Computed values

| compound | symmetry | system | method | mean atomic volume [Å³/atom] | measured |
|---|---|---|---|---|---|
| NbPd<sub>2</sub> | C2/m | - | PBEsol | 15.3 | - |
| Al2S3 | C2/m | - | TM | 17.5 | - |
| CuNi<sub>3</sub> | I4/mmm | - | EAM (force field) | 11.1 | - |
| CSiSn | P-3m1 | uniaxial strain ε = +1.5% along [1-100] | SevenNet-0 (machine-learned potential) | 20.4 | - |
| Ag<sub>3</sub>CaGa<sub>2</sub> | Cmmm | - | HSE06 | 20.0 | - |
| Mg2Cd3Se5 | I-4m2 | +1% biaxial strain in the (001) plane | r²SCAN+rVV10 | 27.5 | - |
| Si<sub>2</sub>Sn | Imma | under biaxial strain of -0.75% in the (001) plane | MACE-MPA-0 (machine-learned potential) | 24.5 | - |
| GaRhSr | P4/nmm | - | MACE-MPA-0 (machine-learned potential) | 24.7 | - |
| Hf<sub>4</sub>O | Pm-3m | - | r2SCAN | 18.2 | - |
| LiAlSiO4 | I-4 | - | r2SCAN | 11.5 | LiAlSiO4 (Pna21): volume = 11.54 Å³/atom (diffraction) |
| AuF<sub>2</sub> | Cmce | uniaxial strain ε = -1% along [001] | HSE06+D3(BJ) | 16.0 | - |
| LiOPSr<sub>2</sub> | P4/mmm | - | SevenNet-0+D3(BJ) (machine-learned potential) | 20.2 | - |
| AsMgNa | F-43m | - | AM05 | 23.0 | AsMgNa (P4/nmm): volume = 23.18 Å³/atom (diffraction) |
| CuInTe<sub>2</sub> | R3m | - | LDA | 28.3 | CuInTe2 (I-42d): volume = 29.33 Å³/atom (diffraction) |
| NaCaCdAs | F-43m | - | PET-OMAD-S (machine-learned potential) | 23.6 | - |
| Al<sub>2</sub>InN<sub>3</sub> | Cmc2<sub>1</sub> | - | LDA | 11.6 | - |
| CuAg2Sn | I4/mmm | - | PBEsol | 16.8 | - |
| InGa4As2Sb3 | R3m | +0.75% uniaxial strain along [0001] | PET-OMat-S (machine-learned potential) | 28.8 | - |
| Cl<sub>2</sub>Fr<sub>2</sub>I<sub>3</sub>Na<sub>3</sub> | Cm | - | r2SCAN | 39.2 | - |
| As<sub>2</sub>CCa | R-3m | - | MS2 | 30.2 | - |
| ordered Ba<sub>0.5</sub>Sr<sub>0.5</sub>Te | R-3m | uniaxial strain ε = +3% along [11-20] | HSE06 | 41.0 | - |
| BaGeP2Se8 | C2/m | - | TM | 25.1 | - |
| Au | - | uniaxial strain ε = +3% along [001] | r²SCAN+SOC | 17.4 | unstrained Au (Fm-3m): volume = 16.96 Å³/atom (diffraction) |
| Ag<sub>10</sub>AuPt | Fmmm | under biaxial strain of +1.5% in the (100) plane | r2SCAN | 17.4 | - |